Q: What does r²SCAN+SOC give for the point defect V(Ru)⁰ in BaRuRhP2 in I-4m2, tetragonal (pure-element reservoirs, 25-atom supercell) (remark: doubtful: it includes the strain energy of another functional's geometry)?
A: The defect formation energy is 2.10 eV.

Task: estimate the PBEsol result for BaSr4Zn in P4/mmm, tetragonal.
Answer: formation energy per atom -0.03 eV per atom

Task: estimate the HSE06 result for a neutral Cu-on-Pd antisite (next to 6 Cu, 3 In and 3 Pd) in Pd4Cu3In2 in C2/m (36-atom cell, from the pure elements) (remark: doubtful: it includes the strain energy of another functional's geometry).
Answer: defect formation energy 0.76 eV

Q: What does GAM give for a (10-10) film of Mg3Sc3Pd2Au (about 12 Å thick (on the ordered crystal's own axes), with Cd for the outermost Mg)?
A: The vacuum work function is 3.55 eV.

Task: estimate the PET-MAD-S 1.6 (machine-learned potential) result for the point defect V(Se)⁰ (site 1 of 5) in Ta2Mo2S3Se5 in P3m1, trigonal (pure-element reservoirs, 48-atom supercell) (remark: doubtful: it includes the strain energy of another functional's geometry).
Answer: defect formation energy 2.93 eV

Experiment gives GdCu4In (F-43m) a = 7.233 Å (295 K, powder X-ray diffraction).
Q: What does PBEsol give for GdCu4In in F-43m?
A: The a-axis lattice constant is 7.158 Å.

Q: What does HSE06 give for the point defect Sn(Al) (site 1 of 2) in Ga2AlAs3 in R3, rhombohedral (sublattice concentration 1/8)?
A: The theoretical widest band gap in the vicinity of the Fermi level is 1.344 eV and the theoretical E_LUMO − E_HOMO is 0.000 eV.

Task: estimate the MACE-MPA-0 (machine-learned potential) result for the point defect Pb(Al) in HfTi2Al4 in I4/mmm, tetragonal (sublattice concentration 1/16).
Answer: substitution energy 1.07 eV